First-principles data

PtCu3 (P4/mmm)
functional: GGA-PBEsol
enthalpy of formation: -0.1 eV atom⁻¹
measured: PtCu3 (Pm-3m): formation enthalpy -43.2 kJ/mol, or -0.112 eV per atom

W2Si (Ibam)
functional: r²SCAN
enthalpy of formation: -0.1 eV atom⁻¹

copper antimony ditelluride (R-3m)
functional: PBEsol+SOC
enthalpy of formation: 0.0 eV atom⁻¹

Ag3NbS4 (P-43m)
functional: DFT-LDA
enthalpy of formation: -0.5 eV atom⁻¹

tantala (I4/mmm)
functional: DFT-LDA
enthalpy of formation: -3.0 eV atom⁻¹
measured: Ta2O5 (phase not stated): formation enthalpy -2091.6 kJ/mol (298 K)

TlInSSe (R3m)
functional: SevenNet-l3i5 (machine-learned potential)
enthalpy of formation: -0.5 eV atom⁻¹

Nb5C2N3 (R-3m)
functional: WC
remark: doubtful: it includes the strain energy of another functional's geometry
enthalpy of formation: -1.0 eV atom⁻¹

half-Heusler ScPtSb
functional: SevenNet-l3i5 (machine-learned potential)
enthalpy of formation: -1.2 eV atom⁻¹

ZrSnSe4, sheet
functional: PET-MAD-S 1.6 (machine-learned potential)
enthalpy of formation: -0.9 eV atom⁻¹

Mn3Co3Sn2 (P4mm)
functional: GGA-PBEsol
remark: not the ground state
enthalpy of formation: 0.1 eV atom⁻¹

GdYPt2Bi2 (R3m)
functional: GGA-PBEsol
enthalpy of formation: -1.0 eV atom⁻¹

CdMgAsCl (P3m1)
functional: PBE+D3(BJ)
enthalpy of formation: -0.6 eV atom⁻¹

ordered Sn0.25Si0.75O2 (C2/m)
functional: GGA-PBE
remark: doubtful: it includes the strain energy of another functional's geometry
enthalpy of formation: -2.3 eV atom⁻¹

IrPdGeSi (Pmn21)
functional: PET-OMat-S (machine-learned potential)
enthalpy of formation: -0.5 eV atom⁻¹

SrPbTi2S6 (P4/mmm)
functional: DFT-LDA
remark: doubtful: it includes the strain energy of another functional's geometry
enthalpy of formation: -1.3 eV atom⁻¹

TlGaBi2 (P4/mmm)
functional: GGA-PBEsol
enthalpy of formation: 0.1 eV atom⁻¹